First-principles data

Compound	Space group	System	experiment	Method	Result
HfO$_2$	Pmn2$_1$, No. 31	-	HfO2 (P21/c): volume 11.53 Å³/atom (diffraction)	DFT-LDA	volume per atom 10.7 A^3/atom
Ag2AsPN4	I-4	-	-	r2SCAN meta-GGA	average high-frequency dielectric constant 5.992; n$_∞$ (orientational average) 2.448
Na$_2$Cd$_2$SSe$_2$	C2/m, No. 12	-	-	optB88-vdW	hole effective mass m$_h$* harmonically averaged over directions 0.476 m_e
MgPt$_2$Ni	Cmmm, No. 65	-	-	AM05	ΔH$_f$ -0.43 eV per atom
Al$_8$Ga	I4/mmm, No. 139	-	-	r2SCAN meta-GGA	ΔH$_f$ 0.02 eV per atom
Ba$_2$ZrTiS$_6$	Fm$\bar{3}$m, No. 225	-	-	DFT-LDA	ΔH$_f$ -1.90 eV per atom
SrLi$_2$SiTe$_4$	I222, No. 23	-	-	r2SCAN meta-GGA	hole effective mass m$_h$* harmonically averaged over directions 0.481 m_e
Zr$_2$N$_2$S	P$\bar{3}$m1, No. 164	-2.4% strain along [0001], no Poisson relaxation	-	r2SCAN meta-GGA	strain energy E$_s$ 7.527 meV atom⁻¹; longitudinal stress in uniaxial tension (+) or compression (−) -6.704 GPa
ZrPd$_2$Zn$_3$	P4mm, No. 99	-	-	DFT (PBEsol)	D(E) averaged from about 0.2 eV below to about 0.2 eV above E$_F$ 0.609 states/eV per atom
CsInBr2	R-3m	+2.25% biaxial strain in the (0001) plane	-	DFT (PBEsol)	strain energy E$_s$ 1.629 meV atom⁻¹; mean in-plane stress σ$_∥$ (positive = tensile) 0.286 GPa
CaCo$_3$B$_2$	P6/mmm, No. 191	-	-	RPA@r2SCAN	ΔH$_f$ -0.17 eV per atom
CdTiTeO$_6$	P312, No. 149	-	-	r2SCAN meta-GGA	ΔH$_f$ -1.92 eV per atom